Calculated properties

Mn2GeS4 (I-42m) by vdW-DF-cx -> net spin moment 0.0 Bohr magnetons per atom
GeNi5 (P2/m, no. 10) by PBEsol+DMFT -> maximum PM-phase persistent d-shell moment 0.181 Bohr magnetons, instantaneous d-shell moment (maximum over sites) 1.022 Bohr magnetons, quasiparticle mass renormalisation 1.760
AsCuSe (P-3m1, no. 164) by PET-MAD-S 1.6 (machine-learned potential) (remark: without LO-TO splitting) -> highest Γ-point phonon frequency 248 1/cm
HT-GePtTi by r2SCAN -> B0 187 GPa
Al2B6Sc (P6/mmm, no. 191) by PBEsol -> bulk resistivity at room temperature 10 μΩ·cm
beta-Co2As2O7 (C2/m), at 10 GPa by r2SCAN -> volume 11 A^3/atom [expt.: Co2As2O7 (P-1) at ambient pressure: volume = 11.81 Å³/atom (295 K, diffraction)]
BeCdO2 (I-42d, no. 122), under an applied pressure of 3 GPa by QSGW -> calculated Eg 4.1 eV
CaLaZn3In (P3m1) by r2SCAN -> B0 50 GPa